Task: estimate the PBE+U result for orthorhombic V8Mn2O15F5 [Amm2, #38].
Answer: lattice parameter a 15.29 angstrom, lattice parameter b 6.403 angstrom and c-axis length 6.769 angstrom

Q: What does r2SCAN meta-GGA give for orthorhombic WMo [Ama2, #40]?
A: The lattice parameter a is 5.034 angstrom, the lattice parameter b is 7.146 angstrom, the c-axis length is 7.148 angstrom, the ρ_calc is 14.45 g/cm3, the ⟨dNN⟩ is 2.596 angstrom and the minimum nearest-neighbour distance for W is 2.526 angstrom.

Q: What does DFT (PBE) give for orthorhombic Ag5CuSn2 [Pmm2, #25]?
A: The lattice parameter a is 4.816 angstrom, the lattice parameter b is 5.949 angstrom, the c-axis length is 5.214 angstrom, the ρ_calc is 9.341 g/cm3 and the ⟨dNN⟩ is 2.925 angstrom.

Task: estimate the r2SCAN+D3(BJ) result for trigonal Sn3S2Se4 [P3m1, #156] (-0.75% axial strain in the [1-100] direction).
Answer: lattice parameter a 3.751 angstrom, c-axis length 18.42 angstrom, ρ_calc 5.418 g/cm3, ⟨dNN⟩ 2.645 angstrom, d_min(Sn–first shell) 2.595 angstrom and maximum first-shell Sn–neighbour separation r_max 2.699 angstrom

Q: What does DFT (PBEsol) give for rock-salt LaS [Fm-3m, #225]?
A: The lattice parameter a is 5.809 angstrom, the ρ_calc is 5.794 g/cm3 and the ⟨dNN⟩ is 2.904 angstrom.
In experiments on it, a = 5.84 Å (rock-salt) and the density is 5.61 g/cm³ (x-ray).

Q: What does DFT (PBEsol) give for orthorhombic Al3As2Sb [Imm2, #44]?
A: The lattice parameter a is 4.134 angstrom, the lattice parameter b is 12.39 angstrom, the c-axis length is 5.835 angstrom, the ρ_calc is 3.918 g/cm3, the ⟨dNN⟩ is 2.492 angstrom and the d_min(As–first shell) is 2.464 angstrom.

Q: What does DFT (PBE) give for tetragonal Hf3ZrO8 [I-42m, #121] (+2% biaxial strain parallel to (001))?
A: The lattice parameter a is 5.189 angstrom, the c-axis length is 10.41 angstrom, the ρ_calc is 8.943 g/cm3, the ⟨dNN⟩ is 2.083 angstrom, the d_min(O–first shell) is 2.078 angstrom and the maximum first-shell O–neighbour separation r_max is 2.101 angstrom.

Q: What does DFT (PBE) give for trigonal B6P5N [P31m, #157]?
A: The lattice parameter a is 5.365 angstrom, the c-axis length is 5.134 angstrom, the ρ_calc is 3.033 g/cm3 and the ⟨dNN⟩ is 1.804 angstrom.

Q: What does DFT (PBE) give for rhombohedral CuZnSn2O6 [R3, #146] (external pressure of 4 GPa)?
A: The lattice parameter a is 5.330 angstrom, the c-axis length is 14.03 angstrom, the ρ_calc is 6.671 g/cm3, the ⟨dNN⟩ is 2.045 angstrom, the d_min(Sn–first shell) is 2.050 angstrom and the maximum first-shell Sn–neighbour separation r_max is 2.151 angstrom.

Q: What does DFT (PBE) give for rhombohedral PdNi [R-3m, #166]?
A: The lattice parameter a is 2.699 angstrom, the c-axis length is 12.71 angstrom, the ρ_calc is 10.26 g/cm3, the ⟨dNN⟩ is 2.629 angstrom, the d_min(Pd–first shell) is 2.629 angstrom and the maximum first-shell Pd–neighbour separation r_max is 2.699 angstrom.

Q: What does PBE+D3(BJ) give for LaTe3 [Cmcm] (-1% uniaxial strain along [010])?
A: The lattice parameter a is 4.388 angstrom, the lattice parameter b is 25.75 angstrom, the c-axis length is 4.374 angstrom, the ρ_calc is 7.012 g/cm3, the ⟨dNN⟩ is 3.163 angstrom and the d_min(Te–first shell) is 3.098 angstrom.
As measured, LaTe3 (Cmcm) has a = 4.404, c = 4.421 Å (single crystal, synchrotron X-ray diffraction, on the paper's own axes). As measured, unstrained LaTe3 (orthorhombic (pseudotetragonal), Cmcm) has a density of 6.88 g/cm³.

Task: estimate the r2SCAN meta-GGA result for rock-salt PbS (external pressure of 3 GPa).
Answer: lattice parameter a 5.882 angstrom, ρ_calc 7.809 g/cm3, ⟨dNN⟩ 2.941 angstrom, d_min(Pb–first shell) 2.941 angstrom, maximum first-shell Pb–neighbour separation r_max 2.941 angstrom and relative change in volume ΔV/V0 -4.584 %
Experiment gives PbS (Fm-3m) at ambient pressure a = 5.94 Å (300 K). Experiment gives PbS (rock salt, Fm-3m) at ambient pressure a density of 7.6 g/cm³ (300 K).

Task: estimate the DFT (PBEsol) result for orthorhombic Hf2ZrTiO8 [Cmmm, #65] (+2.4% biaxial strain parallel to (010)).
Answer: lattice parameter a 6.899 angstrom, lattice parameter b 6.670 angstrom, c-axis length 6.454 angstrom, ρ_calc 6.979 g/cm3, ⟨dNN⟩ 2.032 angstrom and d_min(Zr–first shell) 2.062 angstrom

Q: What does DFT (PBEsol) give for orthorhombic MgCd3S2Se2 [Amm2, #38] (+2.4% biaxial strain parallel to (010))?
A: The lattice parameter a is 4.286 angstrom, the lattice parameter b is 8.161 angstrom, the c-axis length is 12.07 angstrom, the ρ_calc is 4.592 g/cm3, the ⟨dNN⟩ is 2.542 angstrom and the d_min(Se–first shell) is 2.605 angstrom.

Q: What does DFT (PBEsol) give for 3C-SiC [F-43m]?
A: The lattice parameter a is 4.359 angstrom, the ρ_calc is 3.215 g/cm3, the ⟨dNN⟩ is 1.888 angstrom, the d_min(C–first shell) is 1.888 angstrom and the maximum first-shell C–neighbour separation r_max is 1.888 angstrom.
Experiment gives it a = 4.35 Å (fcc) and a density of 3.2 g/cm³ (β, powder).

Q: What does DFT (PBE) give for cubic KNbO3 [Pm-3m, #221] (-1.6% axial strain in the [111] direction)?
A: The lattice parameter a is 4.009 angstrom, the ρ_calc is 4.639 g/cm3, the ⟨dNN⟩ is 2.167 angstrom, the d_min(O–first shell) is 2.005 angstrom, the maximum first-shell O–neighbour separation r_max is 2.005 angstrom and the average strain perpendicular to the loading direction is 0.443 %.
Experiment gives unstrained KNbO3 (cubic perovskite, Pm-3m) a density of 4.634 g/cm³ (calculated from crystal structure). Experiment gives unstrained KNbO3 (perovskite, Pm-3m) a = 4.02 Å (cubic perovskite cell).